Computed values

rhombohedral perovskite caesium germanium bromide by DFT (PBEsol) => average volume per atom 32.9 Å³ per atom
orthorhombic silicon dioxide [Pccn], (100)-plane biaxial strain: +2% by DFT (r2SCAN) => average volume per atom 13.9 Å³ per atom [measured: unstrained SiO2 (P3221): volume 12.58 Å³/atom (298 K, diffraction)]
orthorhombic Co2PdNi [Pmmm] by EAM (force field) => average volume per atom 12.2 Å³ per atom
orthorhombic BGaAlP3 [Imm2] by DFT (PBEsol) => average volume per atom 17.1 Å³ per atom
rhombohedral CoNi4Si10 [R-3m] by DFT (PBEsol) => average volume per atom 12.9 Å³ per atom
TaV2W3 [Cmmm], +1.5% uniaxial strain along [100] by PET-OMat-S (machine-learned potential) => average volume per atom 15.7 Å³ per atom
Cs2AgSbBr6 double perovskite [Fm-3m] by CHGNet 0.3.0 (machine-learned potential) => average volume per atom 36.6 Å³ per atom
delta-hafnium mononitride, (001)-plane biaxial strain: -1% by PET-OMat-S (machine-learned potential) => average volume per atom 11.5 Å³ per atom [measured: unstrained HfN (Fm-3m): volume 11.53 Å³/atom (diffraction)]
tetragonal SnGe3 [P-4m2], uniaxial strain ε = +1% along [110] by DFT-LDA => average volume per atom 25.0 Å³ per atom
monoclinic WTiMo2Te8 [Cm], (100)-plane biaxial strain: +0.5% by rev-vdW-DF2 => average volume per atom 25.7 Å³ per atom
tetragonal Fe2HgF6 [P42/mnm] by PBE+U => average volume per atom 14.2 Å³ per atom
monoclinic SiGe2N4 [P21/m], (001)-plane biaxial strain: +1.5% by DFT (PBEsol) => average volume per atom 12.1 Å³ per atom
rhombohedral ZnTlGaO4 [R3m] by DFT (PBEsol) => average volume per atom 12.3 Å³ per atom
ferroelectric lithium metatantalate [R3c] by CHGNet 0.3.0 (machine-learned potential) => average volume per atom 10.9 Å³ per atom [measured: volume 10.57 Å³/atom (293 K, diffraction)]
monoclinic CuGaSeTe [Cc], (100)-plane biaxial strain: +2% by PET-OMAD-S (machine-learned potential) => average volume per atom 24.7 Å³ per atom
rhombohedral GePb2C2 [R3m] by vdW-DF => average volume per atom 20.8 Å³ per atom
trigonal Zn6Se5Te [P3m1] by DFT (PBE) => average volume per atom 24.5 Å³ per atom
monoclinic Zr3SiO8 [P2/m] by DFT (PBEsol) => average volume per atom 11.5 Å³ per atom
tetragonal Sc2In2AlN5 [I4mm] by DFT (PBE) => average volume per atom 11.6 Å³ per atom
orthorhombic copper iron tin sulfide [Fmm2] by DFT (PBEsol) => average volume per atom 19.0 Å³ per atom [measured: Cu2FeSnS4 (P-42m): volume 19.84 Å³/atom (diffraction)]
orthorhombic ScB2As3 [Cmc21], at a pressure of 16 GPa by DFT (PBE) => average volume per atom 14.8 Å³ per atom
hexagonal WMoN2 [P63/mmc] by PET-OMat-S (machine-learned potential) => average volume per atom 10.2 Å³ per atom
trigonal B2Al4AsPSb4 [P3m1] by DFT (PBE) => average volume per atom 23.6 Å³ per atom
cubic TiSnO4 [F-43m] by DFT (PBEsol) => average volume per atom 26.6 Å³ per atom